Formula	Symmetry	Case	Functional	Result	observed
alpha-tin	Fd3̄m	uniaxial strain ε = +1% along [111]	GGA-PBEsol	mean density of states in a window of roughly ±0.2 eV centred on EF 0.074 states/eV per atom; E(ε) − E(0) 0.564 meV per atom; applied uniaxial stress (σ > 0 for tension) 0.566 GPa	-
α-quartz silica	-	ε_biax = +2.4% in the (0001) plane	BKS (force field)	cell volume per atom 13.2 A^3/atom	unstrained SiO2 (P3221): volume 12.57 Å³/atom (diffraction)
AlBPSb	P3m1	pressure: 3 GPa	PBEsol+D3(BJ)	cell volume per atom 18.5 A^3/atom	-
Zr₃HfN₄	Cmmm	-	GGA-PBEsol	Debye temperature from elastic constants 615.4 K	-